Simulation summary

HSE06@PBE gives the point defect Ga_In^0 (site 2 of 2) in ordered In0.4Ga0.6N in Cm (calculated in a cell of 30 atoms) a computed largest spacing between adjacent energy levels near the Fermi level of 1.342 eV and a computed gap between the highest occupied and lowest unoccupied levels of 1.342 eV. As measured, In0.4Ga0.6N (alloy, P63mc) has a band gap of 2.05 eV (film, optical transmission).
HSE06 gives Mg2S3Se3Zn4 in Cm a computed largest spacing between adjacent energy levels near the Fermi level of 2.863 eV and a computed gap between the highest occupied and lowest unoccupied levels of 2.863 eV.
RS-DDH gives the point defect N_O in HfMg2O4 in Fd-3m (dopant: N, 3.12%) (remark: doubtful: the cells may be in different spin or electronic states, so their differences needn't come from the stated change) a computed largest spacing between adjacent energy levels near the Fermi level of 3.255 eV and a computed gap between the highest occupied and lowest unoccupied levels of 3.255 eV.
r2SCANh predicts that a neutral Sb-on-As antisite (site 3 of 5) in Ga2Al6As5Sb3 in Cm (48-atom cell) has a computed largest spacing between adjacent energy levels near the Fermi level of 0.939 eV and a computed gap between the highest occupied and lowest unoccupied levels of 0.939 eV.
LDA gives Pt substituting for Al in chalcopyrite AgAlS2 in I-42d (1 in 10) a computed largest spacing between adjacent energy levels near the Fermi level of 0.814 eV and a computed gap between the highest occupied and lowest unoccupied levels of 0.000 eV. Experiment gives undoped AgAlS2 (chalcopyrite, I-42d) a band gap of 3.13 eV.
HSE06 gives the point defect v_Zn^0 (site 2 of 3) in ordered Mg0.5Cd0.125Zn0.375O in P1 (calculated in a cell of 32 atoms) (remark: doubtful: the moment doesn't fit the electron count, so bands are partly filled on this k-mesh) a computed largest spacing between adjacent energy levels near the Fermi level of 1.475 eV, a computed gap between the highest occupied and lowest unoccupied levels of 0.000 eV, a net spin magnetic moment per cell of 1 Bohr magnetons and a largest on-site spin moment of 0.425 Bohr magnetons.
HSE06 predicts that the point defect Au_Mg in layered hexagonal MgMoN2 (substituted fraction x = 1/8) has a computed largest spacing between adjacent energy levels near the Fermi level of 0.953 eV and a computed gap between the highest occupied and lowest unoccupied levels of 0.000 eV.
GW (G0W0 from r2SCAN) predicts that low-pressure BMg3N3 has a computed largest spacing between adjacent energy levels near the Fermi level of 2.918 eV and a computed gap between the highest occupied and lowest unoccupied levels of 2.918 eV.
DD-RSH-CAM predicts that monoclinic O2Zr in P21/c has a computed largest spacing between adjacent energy levels near the Fermi level of 6.395 eV and a computed gap between the highest occupied and lowest unoccupied levels of 6.395 eV. In experiments on O2Zr (P21/c), the band gap is 5.5 eV.
HSE06 gives the point defect Si_Al in AlCrIn2O6 in R3 (substituted fraction x = 1/4) (remark: doubtful: the moment doesn't fit the electron count, so bands are partly filled on this k-mesh) a computed largest spacing between adjacent energy levels near the Fermi level of 3.002 eV, a computed gap between the highest occupied and lowest unoccupied levels of 0.000 eV, a net spin magnetic moment per cell of 12.75 Bohr magnetons and a largest on-site spin moment of 3.060 Bohr magnetons.
PBEsol gives the point defect Cl_O (4-fold site) in O6Ta3Ti in R-3 (substituted fraction x = 1/24) a computed largest spacing between adjacent energy levels near the Fermi level of 0.404 eV and a computed gap between the highest occupied and lowest unoccupied levels of 0.000 eV.
GW (G0W0 from r2SCAN) predicts that the point defect P_S in Cs2PdS2 in Immm (substituted fraction x = 1/14) has a computed largest spacing between adjacent energy levels near the Fermi level of 1.298 eV and a computed gap between the highest occupied and lowest unoccupied levels of 1.298 eV.
HSE06 predicts that the point defect S_O (site 2 of 3) in thortveitite-type Ge2O7Sc2 (substituted fraction x = 1/21) has a computed largest spacing between adjacent energy levels near the Fermi level of 5.239 eV and a computed gap between the highest occupied and lowest unoccupied levels of 5.239 eV.
HSE06 gives Cd7S4Se2Te in R3m a computed largest spacing between adjacent energy levels near the Fermi level of 0.641 eV and a computed gap between the highest occupied and lowest unoccupied levels of 0.641 eV.
r2SCAN+D3(BJ)-ATM gives the point defect W_Bi in trirutile Bi2MgO6 (substituted fraction x = 1/8) a computed largest spacing between adjacent energy levels near the Fermi level of 0.208 eV and a computed gap between the highest occupied and lowest unoccupied levels of 0.000 eV. In experiments on undoped Bi2MgO6 (trirutile, P42/mnm), the band gap is 1.66 eV (powder, UV-Vis diffuse reflectance).
r2SCAN gives Cd4Zn3SeS6 in C2 (middle pair) a computed largest spacing between adjacent energy levels near the Fermi level of 1.678 eV and a computed gap between the highest occupied and lowest unoccupied levels of 1.678 eV.